First-principles data

* LiGa [Fd-3m]: PET-MAD-S 1.6 (machine-learned potential) volume 14.8 Å³/atom [lab value: volume 14.67 Å³/atom (diffraction)]
* hexagonal tungsten carbide [P-6m2, hexagonal]: r2SCAN lattice constant a 2.912 Å, lattice constant c 2.837 Å, density 15.61 g/cm³, mean distance to the nearest neighbour 2.200 Å, shortest distance from W to its first shell of neighbours 2.200 Å, longest distance from W to its first shell of neighbours 2.200 Å [lab value: a = 2.906, c = 2.837 Å (hexagonal WC, ceramic, X-ray diffraction), density 15.65 g/cm³ (powder)]
* Si2CGe [P-4m2, tetragonal], -1% biaxial strain in the (001) plane: PBE strain normal to the (001) plane 0.650 %
* Ge5Si7 [P3m1]: SevenNet-l3i5 (machine-learned potential) elastic constant C44 37.87 GPa, Poisson's ratio (Hill average) 0.286, Vickers hardness (empirical estimate) 6.194 GPa, longitudinal speed of sound in a polycrystal 6.187 km/s, transverse speed of sound in a polycrystal 3.389 km/s, elastic Debye temperature 403.4 K
* rhombohedral iron(III) fluoride [R-3c, rhombohedral], +1.5% biaxial strain in the (0001) plane: PBE highest zone-centre vibration of the computed cell 567.9 cm⁻¹, largest spin moment on one atom 3.818 μB, energy relative to the unstrained cell 0.503 meV/atom, mean in-plane stress, positive in tension 0.378 GPa [lab value: unstrained FeF3 (rhombohedral, R-3c): ordered moment 4.45 μB (for Fe, neutron diffraction)]
* AlGa5P6 [P3m1, trigonal], +0.5% uniaxial strain along [1-100]: PBE calculated smallest direct gap 1.320 eV
* Zr3Ge3N8 [Imm2, orthorhombic]: HSEsol calculated smallest direct gap 2.213 eV
* AlCu7Ag8 [P3m1, trigonal], -1.5% uniaxial strain along [11-20]: PBE (remark: doubtful) density of states within about 0.4 eV of the Fermi level 0.291 states/eV per atom
* ordered Zr0.25Ti0.75Si0.5Ge0.5 [Pmm2, orthorhombic]: PBE density of states within about 0.2 eV of the Fermi level 0.497 states/eV per atom
* niobium pentoxide (Nb2O5) [Pmm2, orthorhombic]: AM05 (remark: doubtful: it includes the strain energy of another functional's geometry) formation energy -2.57 eV/atom [lab value: Nb2O5 (phase not stated): formation enthalpy -1900 kJ/mol (298 K)]
* ordered WS1.75Se0.25 [P3m1, trigonal], -3% uniaxial strain along [11-20], other dimensions held: HSE06@PBE calculated smallest direct gap 2.101 eV
* chalcopyrite In0.5Ga0.5P [I-42d, tetragonal], -3% biaxial strain in the (001) plane: PET-OMAD-S (machine-learned potential) volume 22.0 Å³/atom
* CrHfAs4 [Cm, monoclinic]: PBEsol density 8.595 g/cm³, mean distance to the nearest neighbour 2.554 Å, lattice constant a 9.191 Å, lattice constant b 3.301 Å, lattice constant c 7.716 Å, β of the conventional cell 119.0 °
* γ-titanium aluminide: r2SCAN volume 16.1 Å³/atom
* BVCSi [R3m, rhombohedral], on the lattice of BVCGe: r2SCAN+rVV10 (remark: doubtful: the average over energy may be far from the value at the Fermi level itself, and can even change the other way) density of states within about 0.2 eV of the Fermi level 0.523 states/eV per atom
* CeMg2Si2-type Pd2BaAs2: PBEsol volume 21.1 Å³/atom